DFT results

- Cd2 S1 Se1 [P3m1, #156]: PBEsol, with HSE06's band energies weighted electron mobility, the mobility times the density-of-states mass to the power 3/2 32 cm²/(V s), weighted hole mobility, the mobility times the density-of-states mass to the power 3/2 31 cm²/(V s), hole mobility in the basal plane, where the crystal is tetragonal, trigonal or hexagonal 67 cm²/(V s), electron mobility along c, where the crystal is tetragonal, trigonal or hexagonal 570 cm²/(V s), ambipolar mobility 94 cm²/(V s)
- B1 Fe1 Ta1 [P-62m, #189]: r2SCAN energy of formation -0.56 eV per atom
- N3 O2 Zr8 [R-3m, #166], temperature: 300: Boltzmann equation in r2SCAN mean width of the phonons, as a share of their frequency, at 300 K by the Boltzmann equation in r2SCAN 0.50 %, share of the lattice thermal conductivity that is tunnelling between modes at 300 K by the Boltzmann equation in r2SCAN 1.00 %
- Nb2SnC MAX phase [P63/mmc, #194], (10-10) face: r2SCAN surface energy 1.65 J/m²
- C1 Cu1 Nb2 S2 [P3m1, #156]: r2SCAN with the coupling to phonons Sommerfeld coefficient γ in r2SCAN, with any correction for spin-orbit coupling 5.77 mJ/(mol K²)
- Li8TaNb7O24 [R3]: HSE06 computed band gap 5.15 eV
- Ag2 Se2 Te1 [C2/m, #12], (110) face: r2SCAN+rVV10 work function 4.64 eV
- In5 P3 S3 [Pmm2, #25]: r2SCAN shear modulus 18 GPa, Young's modulus 47 GPa
- Ag2 Cd1 S1 Se3 Si1 [Cm, #8]: Boltzmann equation in r2SCAN mean width of the phonons, as a share of their frequency, in r2SCAN at 300 K 8.2 %
- C2 S1 Sc4 [R-3m, #166]: r2SCAN (remark: the magnetic order is undecided) largest atomic moment 0.04 μB, magnetisation 0.04 T, size of the spin polarisation at Fermi level 41 %
- Ca2 O8 Sr1 V2 [R-3, #148]: r2SCAN+U share of the heat-carrying phonons' scattering that is by four-phonon collisions at 300 K by the Boltzmann equation in r2SCAN+U 25.8 %
- Ni2 Si1 Ti1 [Fm-3m, #225]: r2SCAN, intrinsic part, bands filled at 300 K spin Hall conductivity in r2SCAN 135 ħ/e S/cm, spin Hall conductivity in r2SCAN with the spin along its own flow 0 ħ/e S/cm
- Ba1 Os1 Si1 [P4/nmm, #129]: r2SCAN density 6.69 g/cm³, energy above competing phases 1 meV/atom, cohesive energy 5.39 eV/atom, states at Fermi level 0.48 per eV per atom
- Al1 N1 Zr2 [P63/mmc, #194]: the RPA on the rivals' mixture (on r2SCAN's orbitals) energy above the rivals' mixture by the RPA 34 meV per atom
- Hg1 Mg1 Te2 [R3m, #160]: r2SCAN shear modulus 14 GPa, Young's modulus 36 GPa
- Nb1 O8 Sb3 [Pc, #7]: r2SCAN+rVV10 energy of formation -1.95 eV per atom
- S1 Sc2 Si1 [I41/amd, #141], temperature: 300: Boltzmann equation in the hybrid HSE06 (remark: without scattering by electrons; metallic, and in good metals electrons carry most of the heat; the lattice part leaves out scattering by electrons, so may be too high) mean lattice thermal conductivity in HSE06 at 300 K 26.56 W/(m K), lattice thermal conductivity in its worst direction at 300 K by the Boltzmann equation in HSE06 19.59 W/(m K), ratio of the best direction's lattice thermal conductivity to the worst's at 300 K by the Boltzmann equation in HSE06 1.53
- MgGeP2 [I-42d]: phonons at Γ and the response to a field (r2SCAN+rVV10) static permittivity, as AMSET was given it 10.6, polar phonon's effective energy 49 meV
- Fe1 Mg1 O4 [P2/c, #13]: HSE06 computed band gap 1.60 eV
- Mg2Co2In [P4/mbm]: r2SCAN net moment 0.00 μB per atom
- Hg4 Se3 Te1 [R3m, #160]: r2SCAN+rVV10 net moment 0.00 μB per atom
- Nb1 Pt2 [Immm, #71]: G₀W₀@r2SCAN lifetime of electrons at 2 eV by G0W0 8.2 fs, inelastic mean free path of electrons at 2 eV by G0W0 3.1 nm, inelastic mean free path of electrons at 5 eV by G0W0 1.49 nm, lifetime of holes at 2 eV by G0W0 8.8 fs, inelastic mean free path of holes at 2 eV by G0W0 2.9 nm
- MgSb2O6 [P42/mnm], temperature: 300, grain: 50: PBEsol lattice thermal conductivity along c at 300 K by the Boltzmann equation in PBEsol 27.95 W/(m K)
- Ag2 O11 Ta4 [R-3c, #167]: r2SCANh, of the electrons alone, at long wavelengths birefringence 0.079, refractive index 2.269
- RbBiO2 [C2/c]: r2SCAN energy of formation -1.45 eV per atom
- Ta2Ge [I4/mcm], no spin: r2SCAN volume 16.7 Å³ per atom
- alpha-Pt2Si, (001) face: PBEsol work function 5.04 eV [measured: Pt2Si (I4/mmm): work function = 5.6 eV (approximate mid-value of reported values)]
- hexagonal close-packed Zn: r2SCAN+rVV10 volume 14.1 Å³ per atom [measured: volume = 15.21 Å³/atom (diffraction)]
- Zr2NiSi [Amm2]: r2SCAN volume 17.4 Å³ per atom
- double perovskite LiNd2OsO6, (011) face: r2SCAN (remark: 4f levels left out) ionization potential 3.64 eV
- NbW3Mo2 [Imma]: r2SCAN volume 16.1 Å³ per atom
- Cu1 P1 Pd5 [P4/mmm, #123]: r2SCAN energy of formation -0.33 eV per atom